In the lab, ZnCN2 (I-42d) shows a band gap of 4.32 eV (indirect gap). tetragonal ZnCN<sub>2</sub> (I-42d) was studied in DFT (r2SCAN), where its calculated electronic band gap equals 3.88 eV.